DFT results

Q: What does r²SCAN give for the hexagonal Cr<sub>5</sub>Si<sub>3</sub>(10-12) surface (P6<sub>3</sub>/mcm, #193)?
A: The surface energy is 1.9 J/m².

Q: What does r²SCAN give for CaFeN2 (Fdd2)?
A: The largest atomic moment is 2.41 μB, the magnetisation is 0.00 T, the size of the spin polarisation at Fermi level is 0.00 % and the lead of parallel spins over the best other order is -391 meV per magnetic atom.

Task: estimate the r²SCAN result for sodium orthoplumbate (Cmcm, #63).
Answer: net magnetic moment 0.0 μB per atom

Q: What does the RPA on formation and cohesion (on r²SCAN's orbitals) give for HfZrPd6 (R-3m) (remark: from hcp Zr)?
A: The formation energy by the RPA is -0.88 eV per atom.

Task: estimate the r²SCAN result for AlBHfO<sub>5</sub> (C2/c, #15).
Answer: theoretical least direct gap 5.46 eV

Task: estimate the r²SCAN result for LaFe4Al8 (I4/mmm).
Answer: largest atomic moment 2.22 μB, magnetisation 0.00 T, size of the spin polarisation at Fermi level 0.00 % and lead of parallel spins over the best other order -6 meV per magnetic atom

Task: estimate the r²SCAN+rVV10 result for CsGeI<sub>6</sub>Sc (F-43m, #216).
Answer: net magnetic moment 0.0 μB per atom

Q: What does r²SCAN+rVV10 give for Cr<sub>2</sub>GeTe<sub>6</sub>Zr (Fdd2, #43)?
A: The volume is 28 Å³ per atom.

Q: What does r²SCAN+rVV10 give for Sb<sub>2</sub>Se<sub>2</sub>Te (R3m, #160)?
A: The volume is 29 Å³ per atom.
In experiments on it, the volume is 28.79 Å³/atom (diffraction).

Q: What does HSE give for Cr<sub>2</sub>Mo<sub>4</sub>O<sub>9</sub> (P-3c1, #165)?
A: The theoretical band gap is 1.7 eV.

Task: estimate the HSE result for silver(I) selenate (Fddd, #70).
Answer: volume 15 Å³ per atom
Experiment gives it a volume of 14.60 Å³/atom (diffraction).

Q: What does r²SCAN give for CoMgMnNi<sub>3</sub>O<sub>7</sub> (C2/m, #12)?
A: The bulk modulus is 176 GPa, the shear modulus is 87 GPa and the Young's modulus is 225 GPa.